Y4Co3Ga (Pmm2); r²SCAN; elastic modulus c$_{44}$ 21.5 GPa; elastic modulus c$_{55}$ 31.6 GPa; elastic modulus c$_{66}$ 39.8 GPa
monoclinic B$_2$IrPd$_3$ (C2/m, monoclinic); r²SCAN; color coordinate L* 77; a* 1; CIE 1976 b* coordinate 3; CIELAB chroma 3
rhombohedral AuBPt$_2$ (R3m, rhombohedral); r²SCAN; width of the hyperbolic frequency range 0.00 eV; absorptive part ε$_2$ of the interband dielectric function averaged from 800 to 2500 nm 26
NbN (I41md); r²SCAN; elastic modulus c$_{11}$ 726 GPa; elastic modulus c$_{12}$ 151 GPa; elastic modulus c$_{13}$ 147 GPa; elastic modulus c$_{33}$ 645 GPa; elastic modulus c$_{44}$ 221 GPa; elastic modulus c$_{66}$ 238 GPa
trigonal CrF$_6$PbRb (P3, trigonal); r2SCAN+U shifted to the HSE06 gap; n$_∞$ 1.62; high-frequency relative permittivity 2.62; refractive index n (λ = 589 nm) 1.63; birefringence Δn at long wavelengths 0.039; double refraction for 589 nm light 0.042; reciprocal dispersive power 56
tetragonal AuCu$_3$Hf$_2$ (P4mm, tetragonal); r²SCAN; optical reflectivity R at 450 nm 48 %; optical reflectivity R at 550 nm 52 %; optical reflectivity R at 633 nm 51 %; optical reflectivity R at 650 nm 50 %
Y4AlSiO8N (P21/c); r²SCAN; calculated E$_g$ 4.33 eV; vs lab value: band gap 4.56 eV (powder, 295 K, diffuse reflectance)
trigonal Bi$_2$Pt (P31m, trigonal); r2SCAN+rVV10; density of states at the Fermi energy 0.30 per eV per atom
orthorhombic Ba$_2$F$_8$Hf (Pnma, orthorhombic); r²SCAN; shear elastic modulus 28.1 GPa; Young's modulus of elasticity 72.3 GPa; Poisson's ratio (μ) 0.29; calculated density 6.23 g/cm^3; K 52.9 GPa; A^U 0.35
Ho5In3 (I4/mcm); r²SCAN; ρλ figure of merit along the worst transport axis 43.8 ×10⁻¹⁶ Ω m²
Sc2NiIn2Sn4 (Cmmm); r²SCAN; wavelength at the reflectance minimum 580 nm; reflectance at the dip 54 %
orthorhombic C$_2$LaNaO$_6$ (Pmc2$_1$, orthorhombic); r²SCAN; electron occupation of the 2p subshell per oxygen atom 4.7; band center ε_2p − E$_{VBM}$ of occupied O states -3.07 eV